formula; symmetry; system; measured; theory; remark; result
PtPd₂; Cmcm; -; -; EAM (force field); -; mean atomic volume 14.7 Å3/atom
Al₄N₂PAs; Cm; -; -; DFT (LDA); -; D(E) averaged from about 0.4 eV below to about 0.4 eV above EF 0.108 states/eV per atom
MgGa₂Se₄; Fd3̄m; -; -; DFT-PBEsol; -; B0 63 GPa
La₂Sn₃SiSb₂; Fmmm; -; -; DFT-HSE06; -; mean atomic volume 26.4 Å3/atom
ScAgCd2; Fm-3m; +0.8% biaxial strain in the (111) plane; -; DFT-PBEsol; -; calculated band gap 0.00 eV
InGaAlAs₃; Cm; -; -; DFT (LDA); -; electron band mass 0.04 m_0
HfZr2SSe5; P3m1; -; -; r²SCAN+D3(BJ); -; hole effective mass (harmonic mean over directions) 0.289 m_0
Pd₅AgSi; P4/mmm; -; -; DFT-HSE06; without LO-TO splitting; highest Γ-point phonon frequency 351 1/cm
AgPdCuSn; I4̄m2; -; -; HSEsol; -; "D(E) averaged from about 0.2 eV below to about 0.2 eV above EF 0.289 states/eV per atom; average Fermi velocity 11.44 10⁵ m/s"
La₂YO₃; P3̄m1; +2.4% (0001) biaxial strain; -; MACE-MPA-0 (machine-learned potential); -; "strain energy 12.43 meV atom⁻¹; average in-plane stress (tensile positive) 5.126 GPa"
D019 Fe₃Sn; P6₃/mmc; uniaxial [11̄00] strain of -1%; unstrained Fe3Sn (P63/mmc): ordered moment 2.27 μB (single crystal, for Fe, 2 K, SQUID saturation magnetisation per Fe); PBEsol+SOC; -; "D(E) averaged from about 0.2 eV below to about 0.2 eV above EF 0.650 states/eV per atom; maximum site-projected spin moment 2.352 μB; max. abs. orbital moment on a single atom 0.068 μB"
ScAl₂CNO; R3̄m; -; -; DFT (LDA); doubtful: it includes the strain energy of another functional's geometry; ΔEf -1.85 eV/atom